Calculated properties

Calculations on GdIrGe (gadolinium iridium germanide) (Pnma) with r²SCAN yield a cell volume per atom of 19 Å3/atom.
Calculations on SrCuAsO4F (P2_12_12_1) with r²SCAN+U yield a cell volume per atom of 13 Å3/atom.
With r²SCAN, we obtain for GdCuSb2 (gadolinium copper antimonide) (P4/nmm) a cell volume per atom of 23 Å3/atom.
Calculations on V2ReC (vanadium rhenium carbide) (P6_3/mmc) with r²SCAN yield a cell volume per atom of 12 Å3/atom.
With r²SCAN, we obtain for inverse Heusler Fe2CoSi (F-43m) a cell volume per atom of 11 Å3/atom.
Calculations on PtGeTe (P2_13) with r²SCAN yield a cell volume per atom of 21 Å3/atom.
Calculations on Sn2ZnCdCu4S8 (P-42m) with r²SCAN yield a cell volume per atom of 21 Å3/atom.
Calculations on NOCl (nitrosyl chloride) (P2_1/c) with optB86b-vdW yield a cell volume per atom of 19 Å3/atom.
Calculations on YCuSb2 (yttrium copper antimonide) (P4/nmm) with r²SCAN yield a cell volume per atom of 23 Å3/atom.
Calculations on Ag2RbAsS4 (I222) with HSE yield a cell volume per atom of 26 Å3/atom.
With r²SCAN, we obtain for Sc2TaCo3 (Cmmm) a cell volume per atom of 15 Å3/atom.
With r²SCAN, we obtain for the Sc-Pd-Sn compound ScPd3Sn (Cmcm) a cell volume per atom of 17 Å3/atom.
With r²SCAN+rVV10, we obtain for Y3Te2S (P-3m1) a cell volume per atom of 26 Å3/atom.
With HSE, we obtain for α′-gallium(III) sulfide (Cc) a cell volume per atom of 22 Å3/atom. In the lab, it shows a volume of 21.34 Å³/atom (294 K, diffraction).
With r²SCAN, we obtain for Zr2NiP (zirconium nickel phosphide) (P2_1/m) a cell volume per atom of 17 Å3/atom.
Calculations on VB (vanadium monoboride) (Pnma) with r²SCAN yield a cell volume per atom of 9 Å3/atom. Experiment gives VB (Cmcm) a volume of 9.43 Å³/atom (diffraction).
Calculations on TiAsTe (Immm) with r²SCAN+D4 yield a cell volume per atom of 20 Å3/atom. In the lab, it shows a volume of 20.00 Å³/atom (153 K, diffraction).
Calculations on the Hf-Sn compound Hf5Sn4 (P6_3/mcm) with r²SCAN+rVV10 yield a cell volume per atom of 21 Å3/atom.
Calculations on PrGaTe2 (praseodymium gallium telluride) (Pmc2_1) with r²SCAN+rVV10 yield a cell volume per atom of 30 Å3/atom.
Calculations on the Li-Gd-Sn compound LiGdSn2 (P4/mmm) with r²SCAN yield a cell volume per atom of 24 Å3/atom.
With r²SCAN+U, we obtain for K2V3O8 (P4bm) a cell volume per atom of 16 Å3/atom.
Calculations on Ba5Sb2O2 (Ima2) with r²SCAN+rVV10 yield a cell volume per atom of 35 Å3/atom.
With r²SCAN+U, we obtain for LuCu2O4 (lutetium copper oxide) (I4_1/a) a cell volume per atom of 11 Å3/atom.
With HSEsol, we obtain for Cs2AgNbS4 (cesium silver niobium sulfide) (Fddd) a cell volume per atom of 32 Å3/atom. As measured, Cs2AgNbS4 (Fddd) has a volume of 32.21 Å³/atom (diffraction).
With r²SCAN, we obtain for Ca5B3N6 (Im-3m) a cell volume per atom of 14 Å3/atom.
With HSE, we obtain for Zr3O3N2 (Cmcm) a cell volume per atom of 14 Å3/atom.
Calculations on SrCu5P3 (strontium copper phosphide) (Cmcm) with r²SCAN yield a cell volume per atom of 15 Å3/atom.
With r²SCAN, we obtain for SmIrSb (Pnma) a cell volume per atom of 22 Å3/atom.
Calculations on the Sr-Au-Sn compound Sr3Au8Sn3 (Pnnm) with r²SCAN yield a cell volume per atom of 23 Å3/atom. Measurements on it find a volume of 22.72 Å³/atom (273 K, diffraction).
Calculations on anatase (titanium dioxide) with r²SCANh yield a cell volume per atom of 11 Å3/atom. When TiO2 (I41/amd) is measured, the volume is 11.35 Å³/atom (298 K, diffraction).
Calculations on SbTe2 (P-3m1) with vdW-DF-cx yield a cell volume per atom of 31 Å3/atom.
With r²SCAN, we obtain for Y2MgPd3 (P-3m1) a cell volume per atom of 20 Å3/atom.